Simulation summary

rVV10 gives trigonal Zr2SSeTe2 (P3m1) a density of states within about 0.4 eV of the Fermi level of 0.341 states/eV per atom, a shear modulus (Hill average) of 19.36 GPa, a Young's modulus (Hill average) of 48.43 GPa, an elastic constant C11 of 86.71 GPa, an elastic constant C12 of 20.80 GPa and an elastic constant C13 of 13.52 GPa.
mBEEF predicts that marcasite FeTe2 (Pnnm) (at 3 GPa) has a volume of 20 Å³ per atom. When FeTe2 (Pnnm) at ambient pressure is measured, the volume is 21.44 Å³/atom (diffraction).
PBEsol gives Mg2CdZnSeS3 (Cm) a formation energy of -1.0 eV per atom.
HSE06+D3(BJ) predicts that trigonal PtSeTe (P-3m1) (-0.75% uniaxial strain along [1-100]) (remark: without LO-TO splitting) has a highest zone-center phonon of 227 cm⁻¹.
r2SCAN predicts that orthorhombic Nb2CrCN2 (Immm) (-3% biaxial strain in the (010) plane) has a computed band gap of 0.0 eV.
PBEsol gives trigonal HfBaP2O8 (P-3m1) (-0.75% biaxial strain in the (0001) plane) a computed smallest direct gap of 4.573 eV.
PBEsol gives tetragonal Ru6NbTa3La2 (I4mm) a bulk modulus of 153 GPa.
PBEsol gives trigonal Zn2OSe (P3m1) (at 1 GPa) (remark: without LO-TO splitting) a highest zone-center phonon of 474 cm⁻¹.
PBEsol gives tetragonal Ag2HgI4 (I-42m) a formation energy of -0.4 eV per atom.
PBEsol predicts that rhombohedral Fe3Pt (R-3m) (remark: without LO-TO splitting) has a highest zone-center phonon of 270 cm⁻¹.
r2SCAN predicts that BiAgCs2Cl6 double perovskite (Fm-3m) (-2.4% biaxial strain in the (001) plane) has a lowest optical phonon at the zone centre (negative if imaginary) of -33.89 cm⁻¹, a mean electronic relative permittivity of 3.866, a long-wavelength refractive index (mean over directions) of 1.966 and a birefringence (extraordinary less ordinary index) of -0.057.
optB88-vdW predicts that hexagonal VS2 (P6_3mc) has a magnetic moment of 0.2 μB per atom.